Compound, Symmetry, Method, Result, experiment
La3WO6Cl3, P63/m, DFT (r2SCAN), atomic volume 16.2 A^3/atom, "volume = 16.01 Å³/atom (295 K, diffraction)"
TiO3H4F2, "P-1, triclinic", r2SCAN+rVV10, E_form -2.03 eV/atom, -